| crystal | symmetry | case | lab value | method | remark | result |
|---|---|---|---|---|---|---|
| ZnInAlTe₄ | I4̄ | Ga-for-Al substitution, 1 in 5 | - | DD-r2SCANH | - | theoretical widest gap near the Fermi level 2.180 eV; theoretical gap between filled and empty levels 2.180 eV |
| Ba₃SrTa₂O₉ | P3̄m1 | S-for-O substitution (6-fold site), 1 in 27 | - | r2SCAN+D3(BJ)-ATM | - | theoretical widest gap near the Fermi level 3.748 eV; theoretical gap between filled and empty levels 3.748 eV |
| Hf₂ZrSn₂Se₁₀ | P3̄m1 | S-for-Se substitution (site 5 of 5), 1 in 30 | - | HSE06+D3(BJ) | - | theoretical widest gap near the Fermi level 0.892 eV; theoretical gap between filled and empty levels 0.892 eV |
| BaCuAsS4 | I-4 | neutral As vacancy, 28-atom cell | - | HSE06 | - | theoretical widest gap near the Fermi level 1.365 eV; theoretical gap between filled and empty levels 0.541 eV; net spin moment of the cell 1 μB; largest spin moment on one atom 0.394 μB |
| SiC | - | P-for-Si substitution in a sheet, 6.25% P | - | PBEsol | - | theoretical widest gap near the Fermi level 1.884 eV; theoretical gap between filled and empty levels 0.218 eV |
| stannite-type Cu₂CdSiTe₄ | - | - | - | PBEsol | - | theoretical widest gap near the Fermi level 0.387 eV; theoretical gap between filled and empty levels 0.387 eV |
| ScAl₂B₃N₆ | Cm | - | - | OFR2 | - | theoretical widest gap near the Fermi level 3.109 eV; theoretical gap between filled and empty levels 3.109 eV |
| Sc₃Al₃N₂O₆ | C2/m | Y-for-Sc substitution (4-fold site), 1 in 6 | - | HSE06 | - | theoretical widest gap near the Fermi level 4.173 eV; theoretical gap between filled and empty levels 4.173 eV |
| antiferroelectric NaCN | - | O-for-N substitution, 1 in 16 | - | r2SCAN0 | - | theoretical widest gap near the Fermi level 4.605 eV; theoretical gap between filled and empty levels 2.929 eV; net spin moment of the cell 1 μB; largest spin moment on one atom 0.215 μB |
| KNbO₃ | Pm | - | - | r²SCAN | - | theoretical widest gap near the Fermi level 1.997 eV; theoretical gap between filled and empty levels 1.997 eV |
| zinc-blende ZnS | F-43m | Si substituting for S, 1 in 16 | undoped ZnS (zincblende, F-43m): band gap 3.54 eV (300 K, direct) | HSE06 | - | theoretical widest gap near the Fermi level 1.564 eV; theoretical gap between filled and empty levels 0.000 eV; net spin moment of the cell 2 μB; largest spin moment on one atom 0.393 μB |
| chalcopyrite ZnSiAs₂ | - | Bi-for-As substitution, 1 in 16 | undoped ZnSiAs2 (chalcopyrite, I-42d): band gap 1.7 eV (298 K) | B3PW91 | - | theoretical widest gap near the Fermi level 1.951 eV; theoretical gap between filled and empty levels 1.951 eV |
| Sc₃In₃Ga₂N₈ | C2/m | neutral missing N atom (site 1 of 5), 48-atom cell | - | N12 | - | theoretical widest gap near the Fermi level 1.021 eV; theoretical gap between filled and empty levels 0.000 eV |
| Cs3IrF6 | C2/m | neutral F interstitial, 30-atom cell | - | HSE06 | - | theoretical widest gap near the Fermi level 2.490 eV; theoretical gap between filled and empty levels 0.642 eV; net spin moment of the cell 1 μB |
| ZrTi₂Sn₂S₁₀ | P3m1 | - | - | MS1 | - | theoretical widest gap near the Fermi level 0.817 eV; theoretical gap between filled and empty levels 0.817 eV |
| geikielite (MgTiO₃) | R3̄ | Hf-for-Ti substitution, 25% Hf | undoped MgTiO3 (R-3): band gap 3.7 eV (298 K) | PBEsol | - | theoretical widest gap near the Fermi level 3.605 eV; theoretical gap between filled and empty levels 3.605 eV |
| K₃AlO₃ | C2/m | Ge-for-Al substitution, 1 in 4 | - | r²SCAN | - | theoretical widest gap near the Fermi level 2.160 eV; theoretical gap between filled and empty levels 0.612 eV |
| Cu₄Ga₃AlO₈ | P2/m | - | - | r2SCAN+rVV10+SOC | - | theoretical widest gap near the Fermi level 1.511 eV; theoretical gap between filled and empty levels 1.511 eV |
| GeSi₅ | Pm | - | - | PBEsol | - | theoretical widest gap near the Fermi level 0.249 eV; theoretical gap between filled and empty levels 0.249 eV |
| fergusonite GdNbO₄ | - | Eu-for-Gd substitution, 1 in 4 | undoped GdNbO4 (monoclinic fergusonite, C2/c): band gap 4.93 eV (powder, UV-vis diffuse reflectance) | PBEsol | - | theoretical widest gap near the Fermi level 2.725 eV; theoretical gap between filled and empty levels 0.141 eV |
| K₂PdF₃Cl | Amm2 | - | - | HSE06 | - | theoretical widest gap near the Fermi level 3.472 eV; theoretical gap between filled and empty levels 3.472 eV |
| ordered Mg₀.₅Zn₀.₅S | P3m1 | Cd-for-Mg substitution, 1 in 9 | - | r²SCAN | - | theoretical widest gap near the Fermi level 2.954 eV; theoretical gap between filled and empty levels 2.954 eV |
| Cr2MnZnF8 | C2/m | - | - | r2SCAN+rVV10 | not the ground state | theoretical widest gap near the Fermi level 1.266 eV; theoretical gap between filled and empty levels 1.266 eV |
| In₆AlPSb₆ | P1 | - | - | HISS | - | theoretical widest gap near the Fermi level 1.153 eV; theoretical gap between filled and empty levels 1.153 eV |